Within PW91, the (110) face of face-centered cubic Ti (5.7 Å thin film) (remark: doubtful: it includes the strain energy of another functional's geometry) is found to have a surface energy σ of 1.86 J m-2. As measured, Ti (P63/mmc) has a mean surface energy of 1.7 J/m².
Within r2SCAN, the (10-10) face of hcp Sr (P6_3/mmc) (10.8 Å thin film) (remark: doubtful) is found to have a density of electronic states g(E) within roughly 0.2 eV on either side of the Fermi level of 1.338 states/eV per atom.
The (100) surface of HgSO4 (Pmn21) (6.6 Å film) was studied in HSEsol, where its computed electronic band gap equals 3.40 eV. Experimentally, bulk HgSO4 (Pmn21) has a band gap of 4.13 eV (298 K, UV-Vis-NIR transmittance).
InSb3Se3Te3 (Cm) was studied in MACE-MPA-0+D3(BJ) (machine-learned potential), where its Hill-averaged shear modulus GH equals 14.61 GPa, its VRH-averaged elastic modulus E equals 38.57 GPa and its Hill-averaged Poisson ratio equals 0.320.
Within PBE, the (110) face of RuNiAl2 (P4/mmm) (6.3 Å thin film) is found to have a work function Φ of 4.92 eV.
Within PBEsol, the (100) face of WP2 (C2/m) (11.1 Å thin film) is found to have a surface energy σ of 1.80 J m-2.
The (11-20) surface of Sn2SiGe3 (P3m1) (8.5 Å film, hydrogen-capped) was studied in PBE, where its slab thickness between the outermost non-H nuclei equals 6.552 Å and its shortest distance between non-H atoms equals 2.438 Å.
Within PBE, a substitutional lead impurity at the bismuth site (PbBi) in rhombohedral BiFeO3 (R3c) (1 of 6 replaced) is found to have a ΔE_sub of 0.76 eV.